{"compound": "triclinic C32H34N2O2S2", "space_group": "P-1, triclinic", "system": "under 1.5 GPa", "expt.": "C32H34N2O2S2 (P-1) at ambient pressure: volume 9.44 Å³/atom (173 K, diffraction)", "method": "rVV10", "remark": "doubtful: the cell isn't fully relaxed", "mean atomic volume [Å³/atom]": 8.2}
{"compound": "In3P2Sb", "space_group": "I4/mmm", "system": "at 3 GPa", "method": "optB86b-vdW", "mean atomic volume [Å³/atom]": 22.6}
{"compound": "tetragonal GaInCaTe4", "space_group": "I-4, tetragonal", "method": "DFT (PBEsol)", "mean atomic volume [Å³/atom]": 32.0}
{"compound": "monoclinic Pd3Ge4", "space_group": "C2/m, monoclinic", "method": "r2SCAN meta-GGA", "mean atomic volume [Å³/atom]": 17.1}
{"compound": "LiAg2TaSe4", "space_group": "I-4", "method": "DFT (PBEsol)", "mean atomic volume [Å³/atom]": 25.2}
{"compound": "C16H10ZnN4S4", "space_group": "C2", "method": "MACE-MPA-0+D3(BJ) (machine-learned potential)", "remark": "doubtful: it relaxed to a cell whose proportions differ from the given one's by over 8%", "mean atomic volume [Å³/atom]": 12.4}
{"compound": "rhombohedral Al2V3C2N3", "space_group": "R3m, rhombohedral", "method": "r2SCAN meta-GGA", "mean atomic volume [Å³/atom]": 8.7}
{"compound": "orthorhombic In5GaAs3Sb3", "space_group": "Pmm2, orthorhombic", "system": "uniaxial strain ∥ [100]: +1.2%", "method": "r2SCAN meta-GGA", "mean atomic volume [Å³/atom]": 30.9}
{"compound": "Sn4Ge2Se3Te3", "space_group": "P2/m", "system": "-0.5% biaxial strain in the (001) plane", "method": "PET-MAD-S 1.6 (machine-learned potential)", "mean atomic volume [Å³/atom]": 27.9}
{"compound": "tetragonal GeSi7", "space_group": "P-4m2, tetragonal", "method": "DFT (PBEsol)", "mean atomic volume [Å³/atom]": 20.4}
{"compound": "rhombohedral Sn2AuPd3Sb6", "space_group": "R-3, rhombohedral", "method": "MACE-MPA-0 (machine-learned potential)", "mean atomic volume [Å³/atom]": 24.3}
{"compound": "rhombohedral BiSc2Se", "space_group": "R3m, rhombohedral", "method": "r2SCAN meta-GGA", "mean atomic volume [Å³/atom]": 23.8}
{"compound": "Ga4NP2As", "space_group": "P3m1", "method": "PET-MAD-S 1.6 (machine-learned potential)", "mean atomic volume [Å³/atom]": 18.5}
{"compound": "monoclinic PbH4", "space_group": "C2/c, monoclinic", "system": "under 2 GPa", "method": "r²SCAN+rVV10", "mean atomic volume [Å³/atom]": 12.3}
{"compound": "rhombohedral Sc2SbSe", "space_group": "R-3m, rhombohedral", "method": "GAM", "mean atomic volume [Å³/atom]": 23.4}
{"compound": "triclinic TiSOCl6", "space_group": "P-1, triclinic", "system": "-1% isotropic strain within the (001) plane", "method": "PET-OMAD-S+D3(BJ) (machine-learned potential)", "mean atomic volume [Å³/atom]": 22.4}
{"compound": "tetragonal GaNi3", "space_group": "I4/mmm, tetragonal", "system": "uniaxial strain ∥ [110]: -1.5%", "method": "DFT (PBEsol)", "mean atomic volume [Å³/atom]": 10.9}
{"compound": "cubic MgMnNb6", "space_group": "Pm-3, cubic", "system": "uniaxial strain ∥ [111]: -2.4%", "method": "r2SCAN meta-GGA", "mean atomic volume [Å³/atom]": 17.1}
{"compound": "orthorhombic NiZr3O", "space_group": "Cmcm, orthorhombic", "system": "+1.5% isotropic strain within the (010) plane", "method": "r2SCAN meta-GGA", "mean atomic volume [Å³/atom]": 16.3}
{"compound": "orthorhombic SnAg2Se2Te", "space_group": "Cmc2_1, orthorhombic", "system": "under 0.5 GPa", "method": "PBE0-1/3", "mean atomic volume [Å³/atom]": 29.3}
{"compound": "Li4YSc3Te8", "space_group": "C2/m", "method": "PET-OMat-S (machine-learned potential)", "mean atomic volume [Å³/atom]": 26.6}
{"compound": "tetragonal IrMo4", "space_group": "I4/m, tetragonal", "method": "r2SCAN meta-GGA", "mean atomic volume [Å³/atom]": 15.4}
{"compound": "rhombohedral W2TaC2", "space_group": "R-3m, rhombohedral", "method": "optPBE-vdW", "mean atomic volume [Å³/atom]": 12.2}
{"compound": "tetragonal W4Ta", "space_group": "I4/m, tetragonal", "method": "HISS", "mean atomic volume [Å³/atom]": 16.1}